Q: What does DFT-LDA give for a (100) slab of tetragonal GaSc3N4 (#139) (6.7 Å film)?
A: The calculated smallest direct gap is 0.957 eV.

Q: What does PBE0@PBE give for the (100) surface of ZrO2 (P42/nmc) (9.1 Å film)?
A: The calculated band gap is 5.49 eV.
In the lab, bulk ZrO2 (tetragonal, P42/nmc) shows a band gap of 5.8 eV.

Q: What does GGA-PBEsol give for a (110) slab of cubic Ru2CrSi (#225) (8.3 Å film) (remark: not the ground state)?
A: The avg. NN distance r_NN is 2.475 Å, the slab thickness between the outermost nuclei is 6.286 Å and the minimum nearest-neighbour distance is 2.404 Å.

Task: estimate the HSE result for a sheet of Ga2TeSe (P-3m1) (1 layer).
Answer: calculated smallest direct gap 2.062 eV
Measurements on GaTe0.5Se0.5 (alloy, monoclinic, C2/m) find a band gap of 1.8 eV (nanostructure, photoluminescence).